Compound; Symmetry; System; Functional; Remark; Result; experimental value
CuAgBi; P63mc; -; HSE06; -; volume 21.4 Å³/atom; -
YAuF6; R-3; -; PBEsol; doubtful; density of states within about 0.2 eV of the Fermi level 0.903 states/eV per atom; -
Cu2HgPbS4; I-42m; pressure: 4 GPa; SevenNet-0 (machine-learned potential); without LO-TO splitting; highest zone-center phonon 284 cm-1; -
V4Pt; R-3m; -; v2-sregTM; -; density of states within about 0.2 eV of the Fermi level 1.018 states/eV per atom; -
Ga2Se2Te; I41md; -2% uniaxial strain along [001]; r²SCAN; -; "energy relative to the unstrained cell 1.530 meV/atom; uniaxial stress, positive in tension -0.844 GPa"; -
ordered Hg0.4Zn0.6S0.4Te0.6; Imm2; -; r2SCAN+D3(BJ)-ATM; -; formation energy -0.48 eV/atom; -
indium monobromide (InBr); Cmcm; -; HSE06; -; calculated smallest direct gap 2.038 eV; smallest direct gap 2.33 eV (2 K, polarised reflection)
La3Zn2; I4/mmm; -; MACE-MPA-0 (machine-learned potential); without LO-TO splitting; highest zone-center phonon 111 cm-1; -